Ni<sub>12</sub>FeO<sub>13</sub> (space group No. 148)
functional: r2SCAN+U
atomic volume: 9.2 Å^3/atom

LiMgAu (space group F-43m)
functional: r²SCAN
atomic volume: 20.5 Å^3/atom

RbLaO<sub>2</sub> (space group No. 166)
functional: HSE
atomic volume: 19.8 Å^3/atom
expt.: volume 19.82 Å³/atom (diffraction)

MnVW4Se12 (space group Amm2)
functional: r2SCAN+rVV10
atomic volume: 20.3 Å^3/atom

BeGaAsTe (space group No. 160)
functional: r²SCAN
atomic volume: 22.7 Å^3/atom

Sr<sub>3</sub>Sn<sub>2</sub>Se<sub>5</sub> (space group No. 12)
functional: r2SCAN+rVV10
atomic volume: 29.2 Å^3/atom

ordered W<sub>0.5</sub>Mo<sub>1.5</sub>N<sub>3</sub> (space group No. 193)
functional: r²SCAN
atomic volume: 10.7 Å^3/atom

Li4Cu2SbAsS8 (space group P1)
functional: r²SCAN
atomic volume: 20.3 Å^3/atom

CuMnS<sub>2</sub> (space group No. 8)
functional: r²SCAN
atomic volume: 17.1 Å^3/atom

Rb<sub>2</sub>Na<sub>4</sub>Ba<sub>6</sub>Sr<sub>3</sub>Te<sub>12</sub> (space group No. 164)
functional: vdW-DF-cx
atomic volume: 39.0 Å^3/atom

ordered Hf<sub>0.25</sub>Zr<sub>0.75</sub>N (space group No. 221)
functional: r²SCAN
atomic volume: 11.9 Å^3/atom

Ba<sub>2</sub>NiNbO<sub>6</sub> (space group No. 194)
functional: r2SCAN+U
atomic volume: 13.3 Å^3/atom